First-principles data

Crystal, Space group, Case, lab value, Theory, Result
O6Pd3Zn, #65, -, -, r²SCAN, lattice constant a 7.118 Å; lattice constant b 9.904 Å; lattice constant c 3.112 Å
Na2H4AlO4Cl, P4/nmm, -, "a = 7.541, c = 5.059 Å (single crystal, single-crystal X-ray diffraction)", GGA-PBEsol, lattice constant a 7.554 Å; lattice constant c 4.952 Å
C3NbTi2, #164, -, -, r²SCAN, lattice constant a 3.103 Å; lattice constant c 7.572 Å; density 5.908 g/cm³; mean distance to the nearest neighbour 2.185 Å; shortest distance between two atoms 2.174 Å
ordered Ge0.75Si0.25, #156, "boron incorporated on the silicon sublattice (B_Si) (site 1 of 4), substituted fraction x = 1/12", -, r²SCAN, lattice constant a 3.928 Å; lattice constant c 25.92 Å; mean distance from the doped site to its 4 nearest neighbours 2.131 Å; change in volume per atom -1.781 %
Cl4KOOs, -, "calcium incorporated on the potassium sublattice (Ca_K) in a sheet, substituted fraction x = 1/4", -, r²SCAN, lattice constant a 3.685 Å; lattice constant b 7.040 Å; height between the outermost atoms 3.387 Å; mean distance from the doped site to its 8 nearest neighbours 2.956 Å; change in area per atom -3.459 %
CoIr4, #87, -, -, r²SCAN, lattice constant a 6.003 Å; lattice constant c 3.810 Å; density 20.03 g/cm³; mean distance to the nearest neighbour 2.661 Å; mean distance from Co to its 12 nearest neighbours 2.683 Å
BaLiPdZn, #160, -, -, r²SCAN, lattice constant a 4.501 Å; lattice constant c 16.74 Å; density 5.363 g/cm³; mean distance to the nearest neighbour 2.738 Å; mean distance from Li to its 6 nearest neighbours 2.685 Å
Ge2Hf2NbTa, #71, "scandium incorporated on the hafnium sublattice (Sc_Hf), substituted fraction x = 1/10", -, r²SCAN, lattice constant a 3.829 Å; lattice constant b 3.882 Å; lattice constant c 14.76 Å; mean distance from the doped site to its 5 nearest neighbours 2.786 Å; change in volume per atom 0.248 %
SiO2, C2/m, -, -, r²SCAN, lattice constant a 11.80 Å; lattice constant b 8.932 Å; lattice constant c 4.839 Å
Ga4PdSr2Zn3, #21, "indium incorporated on the zinc sublattice (In_Zn) (5-fold site), substituted fraction x = 1/9", -, GGA-PBEsol, lattice constant a 6.211 Å; lattice constant b 6.206 Å; lattice constant c 10.43 Å; mean distance from the doped site to its 5 nearest neighbours 2.761 Å; change in volume per atom 1.846 %
Mn3Nb2Pt, #194, -, -, r²SCAN, lattice constant a 4.785 Å; lattice constant c 8.300 Å
O6Si2W, #15, "molybdenum incorporated on the tungsten sublattice (Mo_W), substituted fraction x = 1/4", -, r²SCAN, lattice constant a 9.866 Å; lattice constant b 8.530 Å; lattice constant c 5.111 Å; mean distance from the doped site to its 6 nearest neighbours 2.062 Å; change in volume per atom 0.016 %